Simulation summary

Experimentally, Zr3Ga2 (P4/mbm) has a volume of 19.94 Å³/atom (diffraction). Within PET-OMat-S (machine-learned potential), tetragonal Zr₃Ga₂ (P4/mbm) is found to have a mean atomic volume of 20.1 A^3/atom.